rock-salt scandium nitride [Fm-3m], (110)-oriented surface, 6.3 Å thin film by AM05 => electron affinity χ 2.19 eV
SrH₂ (strontium hydride) [Fm-3m], (311)-oriented surface, 10.6 Å thin film by HSE06@PBE => electron affinity χ 1.73 eV
In₂GaP₂Sb [P3m1], (11-20)-oriented surface, 6.4 Å thin film by PBEsol => electron affinity χ 4.48 eV
PbSnS2 [R-3m], (10-10) surface, 7.1 Å film by PBEsol => electron affinity χ 4.25 eV
titanium dioxide(B), (001)-oriented surface, 12.7 Å thin film by PBEsol => electron affinity χ 4.51 eV [lab value: TiO2 (rutile, P42/mnm): electron affinity 3.9 eV (approximate)]
Ge (germanium), (001)-oriented surface, d_slab = 5.7 Å, hydrogen termination by r2SCAN+rVV10 => electron affinity χ 3.06 eV
SnSi3 [R3m], (11-20) surface, 6.0 Å film, hydrogen-capped by HSE06@PBE => electron affinity χ 3.09 eV
MoTe2, neutral Te-on-Mo antisite in a sheet, 36-atom cell by PBEsol => electron affinity χ 4.55 eV
RbTlO [P4/nmm], (100)-oriented surface, 5.1 Å thin film by PBE => electron affinity χ 2.31 eV
low cristobalite (silica), (001)-oriented surface, 10.6 Å thin film by HSE06@PBE => electron affinity χ 4.07 eV [lab value: SiO2 (amorphous): electron affinity 0.9 eV (300 K, approximate)]
ScAlO₃ (scandium aluminate) [R3c], (11-20)-oriented surface, 5.1 Å thin film by PBE => electron affinity χ 2.83 eV
cinnabar-type mercury selenide, (10-10)-oriented surface, 6.1 Å thin film by PBE => electron affinity χ 4.44 eV
InS [P63/mmc], sheet, 1 layer by PBE+D3(BJ) => electron affinity χ 4.54 eV
Mg₄ZnO₅ [Immm], (001)-oriented surface, 7.5 Å thin film by PBE => electron affinity χ 3.13 eV
ZnSiN₂ (zinc silicon nitride) [P3m1], (11-20)-oriented surface, 7.6 Å thin film by PBEsol+D3(BJ) => electron affinity χ 4.16 eV
Ge4Se3S, sheet by optB86b-vdW => electron affinity χ 3.42 eV
alpha-GeSe [Pnma], sheet, 3 layers by rev-vdW-DF2 => electron affinity χ 3.81 eV [lab value: GeSe (Pnma): electron affinity 4.27 eV (ionisation energy less the band gap)]
tetragonal zircon BiVO4 [I41/amd], (110) surface, 10.3 Å film by PBEsol => electron affinity χ 5.19 eV
Ga₄P₂AsSb [R3m], (11-20)-oriented surface, 10.2 Å thin film by PBE0 => electron affinity χ 3.64 eV
monoclinic HfO2 [P21/c], (001) surface, 10.3 Å film by HSE06@PBE => electron affinity χ 2.78 eV [lab value: HfO2 (phase not stated): electron affinity 2.5 eV]
MgZnO₂ [P3m1], (11-20)-oriented surface, 9.9 Å thin film by PBE => electron affinity χ 3.68 eV
CrI₃ (chromium triiodide) [P3₁12], free-standing 2D crystal, number of layers: 2 by LDA => electron affinity χ 4.86 eV
SnGeSe2 [P21/m], sheet, 1 layer by HSE06@PBE => electron affinity χ 3.76 eV
SrTe₂ [Pa-3], (001)-oriented surface, 4.0 Å thin film by HSE06@PBE => electron affinity χ 2.82 eV